Task: estimate the DD-PBE0 result for γ-nitrogen (N) (at 1 GPa).
Answer: calculated E$_g$ 13.29 eV
Experimentally, N2 (Pa-3) has an optical gap of 8.5 eV (film, 6 K, VUV absorption).

Q: What does DFT (r2SCAN) give for V$_5$Pd$_2$ (I4/mmm) (on the lattice of Ta5Pd2)?
A: The calculated E$_g$ is 0.00 eV.